MoI2 (space group Cmce)
functional: r2SCAN+rVV10
calculated electronic band gap: 1.88 eV

Ba3Er2P4S16 (space group Pbcn)
functional: rVV10
a: 19.196 angstrom
b: 10.284 angstrom
c: 12.660 angstrom
expt.: a = 19.078, b = 10.241, c = 12.568 Å (293 K, diffraction, on the paper's own axes)

kagome metal Bi₅Ti₃Cs
functional: revTPSS, Reuss's bound, as under hydrostatic pressure
incompressibility: 17 GPa

VRu₂Ge (space group Fm3̄m)
functional: OFR2
volume per atom: 13.2 A^3/atom

ZrI₃ (space group Pmmn)
functional: rev-vdW-DF2
volume per atom: 37.2 A^3/atom
expt.: ZrI3 (P63/mcm): volume 37.78 Å³/atom (diffraction)

BiKSe₂ (space group R3̄m)
functional: revPBE+D3
volume per atom: 29.6 A^3/atom
expt.: volume 30.22 Å³/atom (298 K, diffraction)

orthorhombic SnCaO₃
functional: r2SCAN+rVV10
crystal cohesive energy: 5.42 eV per atom

mullite-type PbAlO₄B
functional: SCAN
elastic stiffness c33: 160 GPa
elastic stiffness c44: 95.0 GPa
elastic stiffness c66: 62.6 GPa

GdLiF₄ (space group I4₁/a)
functional: revPBE+D3
a: 5.254 angstrom
c: 11.046 angstrom

antifluorite Be₂C
functional: revTPSS
E_form: -0.26 eV per atom
expt.: formation enthalpy -117.2 kJ/mol, or -0.4049 eV/atom (298 K)

β-LiAl (space group Fd-3m)
functional: PBE0
E_form: -0.23 eV per atom
expt.: formation enthalpy -48.1 kJ/mol (298 K)

cubic La2O3 (space group Ia-3)
functional: SCAN
volume per atom: 18.2 A^3/atom
expt.: volume 18.62 Å³/atom (diffraction)

Pb₅S₂I₆ (space group C2/m), r2SCAN+rVV10 optimized structure
functional: DD-r2SCANH with spin-orbit coupling
calculated electronic band gap: 2.26 eV
expt.: optical gap 2.0 eV (single crystal, 298 K, approximate value, reflectance)

A15 IrTi₃
functional: AM05
net magnetic moment μ: 0.00 μ_B/atom

AlTi₃C₂ MAX phase
functional: HSE06
a: 3.056 angstrom
c: 18.530 angstrom
expt.: a = 3.075, c = 18.578 Å (312 MAX phase)

CdCl₂ (space group R3̄m)
functional: vdW-DF3-opt2
volume per atom: 24.7 A^3/atom
expt.: volume 24.94 Å³/atom (diffraction)

In₂Zn₂S₅ (space group R3m)
functional: vdW-DF3-opt2
a: 3.879 angstrom
c: 45.721 angstrom
expt.: a = 3.85, c = 46.27 Å (IIIa, 300 K)

chalcopyrite ZnGeP₂
functional: vdW-DF-cx
volume per atom: 19.8 A^3/atom
expt.: volume 20.05 Å³/atom (diffraction)

MoNa₃O₄Cl (space group P4/nmm)
functional: r²SCAN
volume per atom: 16.3 A^3/atom
expt.: volume 16.66 Å³/atom (296 K, diffraction)

Na2MnGe2Se6 (space group I4/mcm)
functional: optB88-vdW
remark: in its own antiferromagnetic order
net magnetic moment μ: 0.00 μ_B/atom

FeB-type TiSi (space group Pnma)
functional: vdW-DF3-opt2
E_form: -0.77 eV per atom
expt.: formation enthalpy -159 kJ/mol, or -0.824 eV/atom

CsGeB₃O₇ (space group Pna2₁), at the r2SCAN geometry
functional: LC-ωPBE
calculated smallest direct band-gap energy E_g,dir: 12.48 eV
expt.: band gap 5.76 eV

Cu₂CeSi₂ (space group I4/mmm)
functional: r2SCAN+D4
Ce spin moment: 0.78 Bohr magnetons
expt.: ordered moment 0.1 μB (for Ce, spin-density wave, stoichiometric, approximate, neutron scattering)

CsAg5Te3 (space group P42/mnm)
functional: HSEsol
a: 14.568 angstrom
c: 4.538 angstrom
expt.: a = 14.672, c = 4.601 Å (diffraction)